Computed values

| Compound | Symmetry | Case | experimental value | Theory | Remark | Result |
|---|---|---|---|---|---|---|
| hexagonal SnGe | P6_3mc | - | - | GFN1-xTB (tight binding) | - | relative energy E_rel (reference: I-4m2 structure) 155.8 meV/atom |
| orthorhombic Cd3HgS2Se2 | Pmm2 | +0.75% biaxial strain in the (100) plane | - | mBJ+SOC | - | electron band mass 0.18 mₑ |
| rhombohedral CaPdF6 | R-3 | -3% biaxial strain in the (0001) plane | unstrained CaPdF6 (R-3): volume = 14.18 Å³/atom (diffraction) | PBEsol | - | cell volume per atom 13.8 A^3/atom |
| cubic perovskite SrNbO3 | Pm-3m | -0.5% biaxial strain in the (001) plane | - | PBE | - | calculated energy gap 0.00 eV |
| trigonal MgGe2ZnO4 | P3m1 | on the lattice of MgCd2ZnO4 | - | PBE | - | calculated direct band gap 1.587 eV |
| trigonal SnSi7C8 | P3m1 | -3% uniaxial strain along [0001] | - | HSE06@PBE | - | calculated energy gap 1.91 eV |
| monoclinic HfTi3O8 | Cm | at 20 GPa | - | PBE | - | lattice parameter along the a axis 12.29 Å; b 3.672 Å; c-axis length 8.186 Å; crystal density 5.526 g/cm^3; average nearest-neighbor distance 1.823 Å; smallest first-neighbour distance of hafnium 1.894 Å |
| orthorhombic Ca2BeF6 | Immm | - | - | PBEsol | - | cell volume per atom 11.9 A^3/atom |
| tetragonal MnCoNi6 | P4/mmm | -1.5% uniaxial strain along [001] | - | PBE | - | cell volume per atom 11.1 A^3/atom |
| monoclinic Pt4Ni4Ge3Sn5 | Pm | - | - | RPBE | doubtful: it includes the strain energy of another functional's geometry | enthalpy of formation -0.34 eV atom⁻¹ |
| orthorhombic TiCoPt2Al2 | Amm2 | - | - | PET-OMat-S (machine-learned potential) | - | enthalpy of formation -0.76 eV atom⁻¹ |
| RuNiCl6 | - | sheet | - | RPBE | - | calculated energy gap 0.44 eV |
| triclinic Re3S4Cl | P-1 | -3% biaxial strain in the (001) plane | - | PBE+D3(BJ) | - | lattice parameter along the a axis 6.154 Å; b 6.204 Å; c-axis length 8.723 Å; crystal density 7.713 g/cm^3; average nearest-neighbor distance 2.369 Å; smallest first-neighbour distance of rhenium 2.336 Å |
| tetragonal AlIn2GaAs4 | P-42m | +1.6% uniaxial strain along [001] | - | PBEsol | - | cell volume per atom 25.5 A^3/atom |
| LaMnZn2 | P4/mmm | -3% uniaxial strain along [100] | - | PBEsol | - | net spin moment 0.79 Bohr magnetons per atom |
| trigonal In4TeSe2S | P3m1 | - | - | PBE+D3(BJ) | - | lattice parameter along the a axis 4.073 Å; c-axis length 16.64 Å; crystal density 5.397 g/cm^3; average nearest-neighbor distance 2.680 Å |